Simulation summary

1. Na2S (space group R3m): r2SCAN+rVV10 V/N 22.1 Å³/atom [observed: Na2S (Fm-3m): volume = 23.39 Å³/atom (diffraction)]
2. BaIn4P (space group Cmcm): r2SCAN V/N 29.9 Å³/atom
3. Ho2Ge2O7 (space group Fd-3m): r2SCAN V/N 10.9 Å³/atom
4. Au2BiP2 (space group C2/m): r2SCAN+rVV10 V/N 22.0 Å³/atom